Computed values

With r2SCAN, we obtain for Ba4OF6 (space group P4_2/nmc) a formation energy of -3.90 eV per atom. With r2SCAN, we obtain for SrCaSi (space group Pnma) a formation energy of -0.55 eV per atom. With r2SCAN, we obtain for LiPbCl3 (space group Cmcm) a formation energy of -1.66 eV per atom. Calculations on Sc2Co (space group I4/mcm) (no spin) with r2SCAN yield a formation energy of -0.12 eV per atom. In experiments on Sc2Co (I4/mcm), the formation enthalpy is -80.2 kJ/mol (give or take 0.02, by direct synthesis calorimetry). Calculations on SrCd2As2 (space group P-3m1) with r2SCAN+rVV10 yield a formation energy of -0.78 eV per atom. Calculations on Hf4CN3 (space group R-3m) with PBEsol yield a formation energy of -1.69 eV per atom. With r2SCAN+rVV10, we obtain for CuIn3Sb2Te2 (space group P-4m2) a formation energy of -0.26 eV per atom. With HSE06, we obtain for Na2LiGaAs2 (space group Cmce) a formation energy of -0.64 eV per atom. With r2SCAN, we obtain for La2Co2Rh3B4 (space group Fmmm) a formation energy of -0.61 eV per atom. Calculations on Sr3Au8 (space group Immm) with MS2 yield a formation energy of -0.52 eV per atom. With r2SCAN, we obtain for Nb2Cr2C3 (space group P4/mmm) a formation energy of -0.20 eV per atom. With r2SCAN, we obtain for AgGaAl4S8 (space group P-42m) a formation energy of -1.06 eV per atom. With r2SCAN+rVV10, we obtain for CdGaAlS4 (space group I-4) a formation energy of -1.00 eV per atom. Calculations on Ti3CO (space group C2/c) with r2SCAN yield a formation energy of -1.57 eV per atom. Calculations on Y2PtSi2 (space group C2/m) with r2SCAN yield a formation energy of -1.12 eV per atom. Calculations on Ca2AlCrO5 (space group Ima2) with r2SCAN yield a formation energy of -3.07 eV per atom. Calculations on Hf3Mn2Ga6 (space group Pmmn) with r2SCAN yield a formation energy of -0.46 eV per atom. Calculations on Cu2GaBS4 (space group I-4) with r2SCAN yield a formation energy of -0.57 eV per atom. Calculations on LaPS3 (space group Pna2_1) with r2SCAN yield a formation energy of -1.36 eV per atom. Calculations on CdInPS (space group R3m) with r2SCAN yield a formation energy of -0.58 eV per atom. With r2SCAN, we obtain for defect chalcopyrite ZnIn2Se4 a formation energy of -0.76 eV per atom. With r2SCAN, we obtain for Ca3Mn2O7 (space group Cmc2_1) a formation energy of -2.74 eV per atom. Calculations on Sc4Ni3Pb4 (space group R3) with r2SCAN yield a formation energy of -0.19 eV per atom. With LAK, we obtain for Li2SrP2 (space group I4/mmm) a formation energy of -0.94 eV per atom.